Computed values

optB86b-vdW gives wolframite indium niobate an average volume per atom of 12.2 Å^3/atom. Measurements on InNbO4 (P2/c) find a volume of 11.96 Å³/atom (diffraction).